{"compound": "pucherite (BVO)", "experiment": "BiVO4 (C2/c): quadrupole coupling = 4.97 MHz (for V, for ⁵¹V, by solid-state nuclear magnetic resonance, on a polycrystal)", "method": "r2SCAN", "quadrupole coupling size (V) [MHz]": 4.59, "highest NQR line (V) [MHz]": 0.949}
{"compound": "NbV3W", "space_group": "C2/m", "method": "r2SCAN", "field gradient Vzz (Nb) [×10²¹ V/m²]": 4.28, "field gradient's asymmetry (Nb)": 0.23, "quadrupole coupling size (Nb) [MHz]": 33.1, "highest NQR line (Nb) [MHz]": 5.49, "field gradient Vzz (W) [×10²¹ V/m²]": -5.81, "field gradient's asymmetry (W)": 0.74}
{"compound": "C7H5FeNO5", "space_group": "P21/c", "method": "r²SCAN+rVV10", "hole mass (at 16° from [10−1]) [m_e]": 9.7, "hole mass (at 18° from [101]) [m_e]": 24, "hole mass (along b) [m_e]": 43}
{"compound": "Sr₂PtZn", "space_group": "P2₁/m", "method": "r2SCAN", "plasma frequency [eV]": 3.76, "rms Fermi velocity [×10⁵ m/s]": 5.22, "resistivity times mean free path [×10⁻¹⁶ Ω m²]": 19.7, "lowest plasma frequency [eV]": 2.79, "highest plasma frequency [eV]": 4.60, "resistivity times mean free path along best axis [×10⁻¹⁶ Ω m²]": 13.9}